First-principles data

r²SCAN+D3 gives Ca3Al2Si3O12 garnet an isotropic shear modulus of 111 GPa, an isotropic modulus of elasticity E of 275 GPa, an aggregate Poisson's ratio of 0.238, a C11 of 334 GPa, a C12 of 95.4 GPa and a C13 of 95.4 GPa. When it is measured, the shear modulus is 108.9 GPa (cubic garnet, single crystal, Brillouin spectroscopy), the Poisson's ratio is 0.24 (grossular, isotropic mean value for mineral), the C11 is 322 GPa (295 K, Brillouin scattering) and the C12 is 91.2 GPa (grossular, garnet, single crystal, 298 K, 99 mol% grossular).
HSE06+D3 predicts that fcc strontium has an average volume per atom of 53.1 Å³ per atom. As measured, Sr (Fm-3m) has a volume of 56.32 Å³/atom (diffraction).
optB88-vdW gives MgCr2O4 (magnesium chromite) (space group Cmcm) an average volume per atom of 9.4 Å³ per atom. Experimentally, MgCr2O4 (Fd-3m) has a volume of 10.33 Å³/atom (diffraction).
HSEsol gives ZrSe3 (space group P21/m) an average volume per atom of 23.8 Å³ per atom. Measurements on ZrSe3 (P21/m) find a volume of 23.89 Å³/atom (diffraction).
HSEsol predicts that NaYTe4O10 (space group P42/nbc) has an enthalpy of formation of -1.63 eV atom⁻¹.
PBEsol predicts that Sb5O7I (space group P21/c) (remark: it relaxed far from the starting structure) has a cell parameter a of 6.727 Å, a lattice constant b of 12.603 Å, a unit cell dimension c of 13.386 Å and a β of 121.30 deg.
DD-r²SCANH with spin-orbit coupling gives rhombohedral silver tantalate (space group R3c) (with r2SCAN cell and atomic positions) a theoretical direct band gap of 3.74 eV.
PBEsol predicts that holmium ferrite perovskite (remark: 4f moments left out) has a Fe spin magnetic moment m_s of 3.42 Bohr magnetons. Experiment gives HoFeO3 (Pnma) an ordered moment of 4.6 μB (for Fe, neutron diffraction).
vdW-DF2 predicts that spinel zinc cobaltite has a theoretical bandgap energy of 0.93 eV. As measured, ZnCo2O4 (Fd-3m) has a band gap of 1.3 eV (film, x-ray photoemission and absorption with optical spectroscopy).
RPBE predicts that EuMnO3 (europium manganite) (space group Pnma) has a C33 of 242 GPa, a C44 of 82.8 GPa and a C66 of 90.0 GPa.
r²SCAN+rVV10 gives PbCl2-type ThS2 (space group Pnma) a cell parameter a of 7.265 Å, a lattice constant b of 4.285 Å and a unit cell dimension c of 8.623 Å. As measured, it has a = 7.263, b = 4.267, c = 8.617 Å (diffraction, on the paper's own axes).
r²SCAN+D4 gives rutile nickelous fluoride an isotropic shear modulus of 40.3 GPa, an isotropic modulus of elasticity E of 109 GPa, an aggregate Poisson's ratio of 0.359, a C11 of 145 GPa, a C12 of 125 GPa and a C13 of 101 GPa. In the lab, NiF2 (P42/mnm) shows a shear modulus of 45.2 GPa (single crystal, Voigt-Reuss-Hill average of measured single-crystal constants), a Poisson's ratio of 0.331 (rutile, 300 K, Hill average from single-crystal elastic constants, ultrasonic pulse), a C11 of 145 GPa (300 K, ultrasonic pulse superposition), a C12 of 110.4 GPa (300 K, ultrasonic pulse superposition) and a C13 of 90.9 GPa (300 K, ultrasonic pulse superposition).
optB86b-vdW gives alpha-moly disilicide a C33 of 495 GPa, a C44 of 194 GPa and a C66 of 192 GPa. Measurements on MoSi2 (I4/mmm) find a C33 of 514.5 GPa, a C44 of 204.2 GPa and a C66 of 193.6 GPa.
rev-vdW-DF2 gives RbAg2SbS4 (space group P3221) an enthalpy of formation of -0.40 eV atom⁻¹.
r2SCAN gives cadmoselite (cadmium(II) selenide) a cell parameter a of 4.339 Å and a unit cell dimension c of 7.071 Å. In the lab, it shows a = 6.05 Å.
HSE06 predicts that TiBr2 (titanium(II) bromide) (space group P-3m1) has a cell parameter a of 3.892 Å and a unit cell dimension c of 7.114 Å. When it is measured, a = 3.629, c = 6.492 Å (CdI2 type).
PBE0 gives Pr2Te4O11 (space group C2/c) an enthalpy of formation of -1.83 eV atom⁻¹.
HSE06, corrected for spin-orbit coupling predicts that MgTe2O5 (space group Pbcn) has a theoretical bandgap energy of 3.36 eV.
PBE0 predicts that hcp hafnium metal (space group P63/mmc) has a bulk modulus K of 115 GPa. Experimentally, Hf (P63/mmc) has a bulk modulus of 108.5 GPa (polycrystal average from elastic constants).
r²SCANh predicts that Bi2Hg3S2Cl8 (space group C2/m) has a theoretical direct band gap of 4.03 eV. Experiment gives it a band gap of 3.26 eV (optical measurement).
AM05 gives monoclinic CuO (space group C2/c) an average volume per atom of 10.7 Å³ per atom. In the lab, it shows a volume of 10.13 Å³/atom (diffraction).
HSE06 gives NaCl-type strontium monoxide a frequency of the highest optical mode at Γ with LO–TO splitting of 474 cm^-1 and a wavenumber of the LO mode at the zone centre of 474 cm^-1. In experiments on it, the zone-centre LO phonon is 472 cm⁻¹.
rev-vdW-DF2 gives rock-salt potassium iodide an average volume per atom of 43.3 Å³ per atom. Experiment gives KI (Fm-3m) a volume of 43.78 Å³/atom (diffraction).
LDA gives CeRh3 (space group Pm-3m) an average volume per atom of 15.6 Å³ per atom. When CeRh3 (Pm-3m) is measured, the volume is 16.28 Å³/atom (diffraction).